Calculations on Si3Ge3N8 in Pm, No. 6 with SCAN (remark: doubtful: it includes the strain energy of another functional's geometry) yield a mixing enthalpy with respect to P63/m Ge3N4 and P63/m Si3N4 of 14.98 meV per atom. With GGA-PBEsol, we obtain for a neutral B interstitial defect in hcp Pd in P6_3/mmc, No. 194 (36 atoms per supercell, pure elements as reference) an energy of formation of -1.1 eV. Calculations on TiAgZn3P4 in P-43m with r2SCAN+SOC (remark: doubtful) yield a density of states within about 0.4 eV of the Fermi energy of 0.376 states/eV per atom. Calculations on AlIn2BAs4 in Pmm2, No. 25 with GGA-PBEsol yield a volume per atom of 23 Å³ per atom. Calculations on the (001) surface of ZrTa2Si6 in C222 (13.4 Å film) with r²SCAN (remark: doubtful: it includes the strain energy of another functional's geometry) yield an E_surf of 2.5 J/m^2. With r²SCAN, we obtain for a neutral Sc vacancy in ScCu2AlO4 in P-3m1 (32-atom cell) an average nearest-neighbor outward relaxation at the defect site of 0.131 Å and a maximum change in position of a host atom of 0.172 Å. Calculations on Ni replacing Sc in B2 AlSc (1 of 16 replaced) with GGA-PBEsol yield an a-axis length of 3.323 Å, a mean dopant-site bond length (CN = 8) of 2.629 Å and a ΔV_atom/V_atom of -1.882 %. Calculations on NbTaCP in P-6m2, No. 187 with GGA-PBEsol yield a heat of formation of -0.1 eV/atom. Calculations on the (100) surface of TiSi in Cmmm (7.2 Å film) with GGA-PBEsol yield an electron work function of 4.0 eV. With GGA-PBEsol, we obtain for the (010) surface of IrTiO4 in P2_1/c, No. 14 (4.6 Å thick) a mean distance to the closest neighbouring atom of 1.844 Å, a film thickness t from the outermost nuclear positions of 4.346 Å and a separation of the closest pair of atoms of 1.804 Å. Calculations on the (100) surface of Nb2SrPbO6 in I-42m, No. 121 (11.5 Å thick) with SevenNet-0 (machine-learned potential) yield an E_surf of 0.7 J/m^2. Calculations on Cr3Si-type OsMo3 with r²SCAN yield a density of states within about 0.4 eV of the Fermi energy of 0.926 states/eV per atom. With GGA-PBE, we obtain for a neutral Ti-site vacancy in TiSr2O4 in Fmmm, No. 69 (-2% biaxial strain in the (110) plane of the ordered structure, 35-atom supercell) a computed maximum gap around the Fermi energy of 2.548 eV and a computed HOMO-LUMO gap of 0.000 eV. In experiments on undoped TiSr2O4 (Ruddlesden-Popper n=1 layered perovskite, tetragonal, I4/mmm), the band gap is 3.33 eV (powder, UV-Vis diffuse reflectance). Calculations on Li replacing Zn in ZnK4AsP in R3m, No. 160 (1 of 4 replaced) with r2SCAN+rVV10 yield a maximum atom-resolved spin moment of 0.167 μ_B. Calculations on the (11-20) surface of SnSi3 in P3m1, No. 156 (H-capped slab of thickness 8.0 Å) with SevenNet-0 (machine-learned potential) yield an E_surf with the bulk solid and H2 molecules as reference states of 0.027 J/m^2. With HSE06@PBE, we obtain for the (010) surface of AlGaInP3 in Cm, No. 8 (8.0 Å thick) a computed bandgap energy of 2.2 eV.